Simulation summary

According to PET-OMat-S (machine-learned potential), a (010)-oriented SnSi₂CGe₂ surface [Imm2] (7.7 Å thick film) has a surface formation energy of 0.94 J/m2.
At the PBE level, In₃Ga₂P₃As₂ [Cm] shows a compression modulus of 60 GPa.
At the PET-OMAD-S (machine-learned potential) level, a (101̄0)-oriented Zr₃CN₂ surface [P3̄m1] (8.5 Å thick film) shows a surface formation energy of 3.03 J/m2.
According to WC, the (001) surface of Ti2GeSi3 [P2/c] (8.6 Å film) (remark: doubtful: it includes the strain energy of another functional's geometry) has a surface formation energy of 1.98 J/m2.
At the r2SCAN level, an Au-on-Zn substitution in ordered Mg₀.₇₅Zn₀.₂₅O [P3m1] (1 of 4 replaced) shows an a-axis lattice constant of 3.250 Å, a cell parameter along the c axis of 10.56 Å, an average bond length at the dopant site (4 nearest neighbors) of 2.220 Å and a ΔV/V (per-atom volumes) of 2.033 %.
According to optB88-vdW, a (112̄0)-oriented film of CoPt (approx. thickness: 8 Å, orientation: {110} (parent cubic basis)) has a vacuum work function of 4.77 eV.
According to PBE, a Cl-on-S substitution (next to 2 Al and 1 Ga) in Ga₂Al₂Se₃S₃ [P1] (16.7% Cl substitution) has a theoretical widest band gap in the vicinity of the Fermi level of 1.049 eV and a theoretical ε(lowest unoccupied) − ε(highest occupied) of 0.000 eV.
According to LAK, a (112̄0)-oriented NaNCO surface [R3m] (6.9 Å thick film) has an ionization potential (IP) of 6.49 eV.
At the PW91 level, a (110)-oriented film of Ca (ca. 10 Å thick, outermost calcium exchanged for strontium) shows a vacuum work function of 2.61 eV.
At the PBE level, NaGeSiN₃ [Cm] shows a mean clamped-ion dielectric constant of 4.605 and a mean long-wavelength refractive index of 2.146.
At the PBE level, a neutral vacant W site (site 2 of 3) in ordered W₀.₇₅Mo₀.₂₅O₃ [P4] (32-atom supercell) (remark: doubtful) shows a M_tot per cell of 6 μB and a largest atomic spin magnetic moment of 1.222 μB.
According to LDA, a (100)-oriented NaAg₂SbS₄ surface [I4̄2m] (15.2 Å thick film) has an average nearest-neighbor distance ⟨d_NN⟩ of 2.412 Å, a slab thickness d between the centres of the outermost atoms of 14.92 Å and a shortest interatomic distance d_min of 2.330 Å.
At the r2SCAN level, a Ti-on-Sb substitution in a sheet of SnSb₂Te₄ (1 of 8 replaced) (remark: doubtful: the run may have ended in a false, metastable or unconverged electronic or spin state) shows an ionization potential (IP) of 4.45 eV.
According to WC, the (110) surface of NbC [F-43m] (10.2 Å film) has a N(E) within ~0.2 eV of E_F of 0.478 states/eV per atom.
According to PET-OMat-S (machine-learned potential), the (11-20) surface of Cd2Hg2SeTe3 [P3m1] (9.1 Å film) has a surface formation energy of 0.10 J/m2.
According to LDA, a two-dimensional (2D) nanosheet of 1T-HfSe₂ [P3̄m1] (layer count 5) (remark: doubtful: the gap is so narrow that the bands may be crossed or inverted) has a theoretical band gap E_g of 0.12 eV. In experiments on bulk HfSe2 (CdI2-type layered hexagonal, P-3m1), the band gap is 1.22 eV (single crystal, 300 K, optical absorption).